Simulation summary

GGA-PBE run on tetragonal SrZrO3 (space group I4/mcm), +0.8% uniaxial strain along [001] finished: theoretical bandgap = 3.6 eV
GW (G₀W₀@PBE) run on trigonal ordered MoS0.5SeTe0.5 (space group P3m1), uniaxial strain ∥ [0001]: -1.5% finished: theoretical bandgap = 0.8 eV
PBE0 run on monoclinic GeO6Si2 (space group C2), uniaxial strain ∥ [001]: -1.6% finished: theoretical bandgap = 7.3 eV
PBE+D3(BJ) run on trigonal platinum ditelluride (space group P-3m1), -2% (10-10) biaxial strain finished: theoretical bandgap = 0.0 eV [experiment: PtTe2 (layered 1T, P-3m1): band gap 0.5 eV (monolayer, scanning tunneling spectroscopy)]
HSE06@PBE run on triclinic ordered In0.2Ga0.6Al0.2N (space group P1), P1 site ordering, fraction of unlike pairs = 60% finished: theoretical bandgap = 2.4 eV
GGA-PBE run on hexagonal barium zirconium selenide, P = 2 GPa finished: theoretical bandgap = 0.0 eV
r²SCAN run on monoclinic HgTe6Zn5 (space group Cm) finished: theoretical bandgap = 1.3 eV
GGA-PBE run on monoclinic ordered Cd0.5Zn0.5S0.125Te0.875 (space group Cm), under biaxial strain of +2% in the (100) plane, other dimensions fixed finished: theoretical bandgap = 0.4 eV
GGA-PBE run on NbW2Mo3 (space group C2/m), +1.6% biaxial strain in the (001) plane finished: theoretical bandgap = 0.0 eV
revPBE run on orthorhombic zirconium orthogermanate (space group Pmn21), under biaxial strain of +3% in the (100) plane, other dimensions fixed finished: theoretical bandgap = 1.6 eV
DFT-LDA run on tetragonal LaMg7 (space group P4/mmm), -1% (001) biaxial strain finished: theoretical bandgap = 0.0 eV
HSE06@PBE run on monoclinic ordered In0.5Ga0.25Al0.25N (space group Cm), uniaxial strain ∥ [100]: -2% finished: theoretical bandgap = 1.8 eV
TPSS run on tetragonal MoO6Te (space group I4/m) finished: theoretical bandgap = 0.9 eV
GGA-PBE run on cubic HfO6SnSr2 (space group Fm-3m), P = 4.5 GPa finished: theoretical bandgap = 4.1 eV
GGA-PBE run on HfS2 (space group P42/nmc) finished: theoretical bandgap = 0.7 eV [experiment: HfS2 (P-3m1): band gap 2.06 eV (an indirect gap, at 20 K, by optical transmittance and thermoreflectance, on a single crystal)]
GGA-PBE run on cubic Co4NbTi (space group F-43m), -0.75% (001) biaxial strain finished: theoretical bandgap = 0.0 eV
GLLB-SC run on CaC2-type barium dioxide, uniaxial strain ∥ [100]: +1% finished: theoretical bandgap = 5.4 eV
r²SCAN run on orthorhombic strontium titanium trioxide (space group Amm2) finished: theoretical bandgap = 2.3 eV [experiment: SrTiO3 (perovskite): band gap 3.2 eV (approximate value)]
GW (G₀W₀@PBE) run on orthorhombic CaO6PbTi2 (space group Pmm2) finished: theoretical bandgap = 4.1 eV
HSE run on KLiSe (space group P4/nmm), +0.8% uniaxial strain along [100] finished: theoretical bandgap = 3.6 eV
PBEsol+D3(BJ) run on Ga2Al2P3As (space group Amm2), +5.4% shear strain between [001] and [010] finished: theoretical bandgap = 1.0 eV
GW (G₀W₀@PBE) run on cubic strontium difluoride, +1.5% (001) biaxial strain finished: theoretical bandgap = 9.8 eV
optB88-vdW run on rhombohedral ReSTe (space group R3m) finished: theoretical bandgap = 0.0 eV
HSE run on rhombohedral CoCrFeO6Sc (space group R3), +2.25% [1-100]/[0001] shear strain finished: theoretical bandgap = 3.1 eV
PW91 run on rhombohedral AlLu2O6Y (space group R32) finished: theoretical bandgap = 2.8 eV
WC run on 3C-carborundum, uniaxial strain ∥ [110]: +0.75% finished: theoretical bandgap = 1.2 eV [experiment: unstrained SiC (cubic 3C zincblende, F-43m): band gap 2.4 eV]
r²SCAN run on AuCuIn2Sn4 (space group P-3m1), -0.8% biaxial strain in the (10-10) plane finished: theoretical bandgap = 0.0 eV
HSE06@PBE run on orthorhombic MoO9W2 (space group Cmmm), +1% (010) biaxial strain finished: theoretical bandgap = 1.8 eV
HSE06@PBE run on trigonal Al2LaLuO6 (space group P-3m1), +1.5% (11-20) biaxial strain finished: theoretical bandgap = 5.1 eV
HSE run on orthorhombic phosphorus(V) sulfide (space group Fdd2) finished: theoretical bandgap = 2.5 eV
GGA-PBEsol run on trigonal C2GePb3 (space group P3m1), uniaxial strain ∥ [0001]: +3% finished: theoretical bandgap = 0.0 eV
HSEsol run on tetragonal HfN2V (space group P4/mmm) finished: theoretical bandgap = 0.0 eV